Simulation summary

With r2SCAN+SOC, we obtain for the (110) surface of Ta2Mo (I4/mmm) (9.1 Å film) a density of states within about 0.2 eV of the Fermi level of 0.792 states/eV per atom.
Calculations on tetragonal LaRhPdIn<sub>2</sub>(100) (P4/nmm, No. 129) (slab thickness = 9.1 Å) with vdW-DF3-opt1 yield a density of states within about 0.2 eV of the Fermi level of 0.623 states/eV per atom.
Calculations on trigonal Fe<sub>2</sub>Co<sub>3</sub>Ge (P-3m1, No. 164) with PBEsol+SOC yield a density of states within about 0.2 eV of the Fermi level of 0.883 states/eV per atom, a largest spin moment on one atom of 2.726 μB and a largest orbital moment on one atom, in size of 0.061 μB.
Calculations on tetragonal SrPtAuSn<sub>2</sub>(100) (P4/nmm, No. 129) (slab thickness = 9.4 Å) with r2SCAN+rVV10 (remark: doubtful) yield a density of states within about 0.2 eV of the Fermi level of 0.504 states/eV per atom.
Calculations on orthorhombic PtGe(110) (slab thickness = 9.4 Å) with HSE06 yield a density of states within about 0.2 eV of the Fermi level of 0.319 states/eV per atom.
Calculations on tetragonal RhCu<sub>8</sub>(110) (I4/mmm, No. 139) (slab thickness = 16.1 Å) with LDA yield a density of states within about 0.2 eV of the Fermi level of 0.433 states/eV per atom.
With LDA, we obtain for tetragonal CaRh<sub>2</sub>Ge<sub>2</sub>(100) (P4/nmm, No. 129) (slab thickness = 6.3 Å) a density of states within about 0.2 eV of the Fermi level of 0.551 states/eV per atom.
With GAM, we obtain for a (10-10) film of PtAg5 (about 13 Å thick ({11-20} on the underlying hexagonal axes)) a density of states within about 0.2 eV of the Fermi level of 0.273 states/eV per atom.
Calculations on rhombohedral Au<sub>2</sub>AgCuIn(11-20) (R3m, No. 160) (slab thickness = 8.9 Å) with r2SCAN+SOC (remark: doubtful) yield a density of states within about 0.2 eV of the Fermi level of 0.336 states/eV per atom.
With vdW-DF2, we obtain for tetragonal Mg<sub>2</sub>PtSn(110) (P4/mmm, No. 123) (slab thickness = 8.9 Å) (remark: doubtful) a density of states within about 0.2 eV of the Fermi level of 0.408 states/eV per atom.
With HSE06, we obtain for orthorhombic Ba<sub>2</sub>IrO<sub>3</sub>(001) (Immm, No. 71) (slab thickness = 13.3 Å) a density of states within about 0.2 eV of the Fermi level of 0.234 states/eV per atom.
With PBEsol, we obtain for tetragonal NdSbTe (P4/nmm, No. 129) a density of states within about 0.2 eV of the Fermi level of 1.207 states/eV per atom, a spin polarisation near the Fermi level of 85.11 % and a largest spin moment on one atom of 2.963 μB. As measured, NdSbTe (P4/nmm) has an ordered moment of 1.7 μB (for Nd, 1.8 K, neutron powder diffraction).
Calculations on tetragonal Rh<sub>4</sub>PdAl<sub>5</sub>(110) (P4/mmm, No. 123) (slab thickness = 4.2 Å) with SG4 yield a density of states within about 0.2 eV of the Fermi level of 0.616 states/eV per atom.
With r2SCAN, we obtain for the (001) surface of SrPdP (P213) (12.7 Å film) a density of states within about 0.2 eV of the Fermi level of 0.379 states/eV per atom.
Calculations on orthorhombic YPtAg(010) (Cmcm, No. 63) (slab thickness = 19.0 Å) with LDA (VWN) yield a density of states within about 0.2 eV of the Fermi level of 0.440 states/eV per atom.
With LDA, we obtain for tetragonal FePt<sub>2</sub>Ni(100) (I-4m2, No. 119) (slab thickness = 5.6 Å) a density of states within about 0.2 eV of the Fermi level of 1.367 states/eV per atom and a largest spin moment on one atom of 3.066 μB.
With HSE06, we obtain for rhombohedral CoCu<sub>5</sub>Sn<sub>6</sub>(11-20) (R-3, No. 148) (slab thickness = 3.5 Å) (remark: doubtful) a density of states within about 0.2 eV of the Fermi level of 0.373 states/eV per atom.
Calculations on a (001)-oriented film of Ir<sub>2</sub>Rh (thickness ≈ 11 Å, Au substituted for the outermost Rh) with v2-sregTM yield a density of states within about 0.2 eV of the Fermi level of 1.232 states/eV per atom.
With rMS-RPBEl, we obtain for tetragonal TaNbMo<sub>2</sub>(110) (P4/mmm, No. 123) (slab thickness = 6.8 Å) a density of states within about 0.2 eV of the Fermi level of 1.120 states/eV per atom.
Calculations on tetragonal Hf<sub>4</sub>CN(110) (I4<sub>1</sub>md, No. 109) (slab thickness = 5.3 Å) with r2SCAN yield a density of states within about 0.2 eV of the Fermi level of 0.767 states/eV per atom.
Calculations on trigonal In<sub>2</sub>Sn<sub>7</sub>(10-10) (P-31m, No. 162) (slab thickness = 14.8 Å) with HSE06 yield a density of states within about 0.2 eV of the Fermi level of 0.403 states/eV per atom.
Calculations on rhombohedral Y<sub>2</sub>BiTe (R-3m, No. 166) with r2SCAN+D3(BJ)-ATM+SOC yield a density of states within about 0.2 eV of the Fermi level of 0.421 states/eV per atom and a mean Fermi velocity of 6.407 10⁵ m/s.
With LDA, we obtain for a (001)-oriented film of Ni<sub>3</sub>GeSi<sub>2</sub> (t<sub>film</sub> ≈ 8 Å, surface ∥ parent {101}_tet, Pt replacing the outermost Ni) a density of states within about 0.2 eV of the Fermi level of 0.452 states/eV per atom.
With MS-PBEl, we obtain for a (010)-oriented film of Sc<sub>6</sub>SiSe<sub>5</sub> (approximately 12 Å thick, {110} in cubic notation, with iron replacing the outermost scandium) a density of states within about 0.2 eV of the Fermi level of 0.204 states/eV per atom, a spin polarisation near the Fermi level of -68.50 % and a largest spin moment on one atom of 2.837 μB.
With HSE06, we obtain for Zr4NiCu (I422) a density of states within about 0.2 eV of the Fermi level of 0.784 states/eV per atom.
Calculations on tetragonal TaNb<sub>2</sub>Si<sub>2</sub>(101) (P4/mbm, No. 127) (slab thickness = 12.3 Å) with r2SCAN+SOC yield a density of states within about 0.2 eV of the Fermi level of 0.539 states/eV per atom.
Calculations on the (100) surface of YRh2B2C (I4/mmm) (7.5 Å film) with HSE06 yield a density of states within about 0.2 eV of the Fermi level of 0.208 states/eV per atom.
With LDA, we obtain for the (11-20) surface of YScPd4Sn2 (R-3m) (9.3 Å film) a density of states within about 0.2 eV of the Fermi level of 0.597 states/eV per atom.
With LDA, we obtain for a (110)-oriented film of GaO (thickness ≈ 9 Å, In substituted for the outermost Ga) (remark: doubtful: a missing or small moment may come from starting with too little spin, or none) a density of states within about 0.2 eV of the Fermi level of 0.348 states/eV per atom.
With optPBE-vdW, we obtain for the (11-20) surface of La2PtAl (R3m) (6.8 Å film) a density of states within about 0.2 eV of the Fermi level of 1.107 states/eV per atom.
Calculations on a two-dimensional (2D) nanosheet of rhombohedral V<sub>2</sub>CAs<sub>2</sub> (R-3m, No. 166) (2-layer slab) with r2SCAN+D3(BJ) yield a density of states within about 0.2 eV of the Fermi level of 0.647 states/eV per atom.
With WC, we obtain for tetragonal WIr(110) (P4/mmm, No. 123) (slab thickness = 9.7 Å) a density of states within about 0.2 eV of the Fermi level of 0.839 states/eV per atom.